* Au₂CdZn (Fm3̄m, #225): r2SCAN+rVV10 ΔE_f -0.17 eV per atom
* orthoferrosilite (ferrous metasilicate): r2SCAN+U ΔE_f -2.48 eV per atom [observed: formation enthalpy -2390.4 kJ/mol for Fe2Si2O6 (ferrosilite, 298 K)]
* Ag₄CdFe₂O₈Ti (C2/m, #12): DFT-r2SCAN ΔE_f -1.34 eV per atom
* O₄SiV₂ (Imma, #74): r2SCAN+U ΔE_f -2.59 eV per atom
* KLaNiN2 (Pnma): DFT-r2SCAN ΔE_f -0.63 eV per atom
* Mg2VO4 (P21/m): DFT-r2SCAN ΔE_f -2.75 eV per atom
* B₃Ta₄ (Pmmn, #59): DFT-r2SCAN ΔE_f -0.77 eV per atom
* CuGe₂Sb₂ (P3m1, #156): r2SCAN+rVV10 ΔE_f 0.04 eV per atom
* Cs4CI3 (R-3m): DFT-r2SCAN ΔE_f -1.26 eV per atom
* Na3TmSb2 (Ia-3): DFT-r2SCAN ΔE_f -0.80 eV per atom
* Rh₃SbTe₅ (Pmn2₁, #31): r2SCAN+rVV10 ΔE_f -0.50 eV per atom
* hexagonal Bi2Ge2Te5 (P-3m1): r2SCAN+D4 ΔE_f -0.15 eV per atom [observed: formation enthalpy -210 kJ/mol (powder, 298 K, EMF of concentration cells)]